- epsilon-dititanium nitride (P4_2/mnm, No. 136), biaxial ε_∥ = -3%, (110) plane: r²SCAN mean atomic volume 11.7 Å³/atom [experiment: unstrained Ti2N (P42/mnm): volume 12.37 Å³/atom (diffraction)]
- TiTa2VC2 (Pm, No. 6): PET-OMAD-S (machine-learned potential) min. optical phonon freq. at Γ (imag. as negative) 133.8 cm^-1
- Al2PAs (P3m1): HISS (remark: without LO-TO splitting) highest phonon wavenumber at q = 0 (without LO–TO splitting) 484 cm^-1
- AgAuCuSbS4 (P222, No. 16): PET-MAD-S 1.6 (machine-learned potential) min. optical phonon freq. at Γ (imag. as negative) -52.73 cm^-1
- In3AlAs2P2 (Pmm2, No. 25): AM05 mean atomic volume 25.5 Å³/atom
- VPb2Br6 (C2/m, No. 12): r²SCAN (remark: doubtful: it includes the strain energy of another functional's geometry) formation enthalpy -1.25 eV atom⁻¹
- Ba2Ag2IBr5 (Cm, No. 8): r²SCAN formation enthalpy -1.73 eV atom⁻¹
- InAlSb2 (P-4m2), -1.6% biaxial strain in the (001) plane: r²SCAN min. optical phonon freq. at Γ (imag. as negative) 37.84 cm^-1
- SrSb2 (P21/m): GGA-PBEsol lattice constant a 4.836 angstrom, unit-cell parameter b 4.322 angstrom, unit cell dimension c 8.947 angstrom, ρ 6.032 g/cm^3, mean NN distance 3.074 angstrom, mean Sr–neighbor distance (10 nearest neighbors) 3.459 angstrom [experiment: a = 4.887, b = 4.28, c = 9.177 Å (experimental cell quoted from ICSD entry 52307, on the paper's own axes)]
- SnGeN2 (P6_3/mmc, No. 194): PET-OMat-S (machine-learned potential) (remark: without LO-TO splitting) highest phonon wavenumber at q = 0 (without LO–TO splitting) 701 cm^-1
- In3AuO6 (P-1): SOGGA11 (remark: doubtful: it includes the strain energy of another functional's geometry) formation enthalpy -0.80 eV atom⁻¹
- MgCd4Te5 (R3m, No. 160), [1-100] axis strained uniaxially by +2.25%: LDA mean atomic volume 33.7 Å³/atom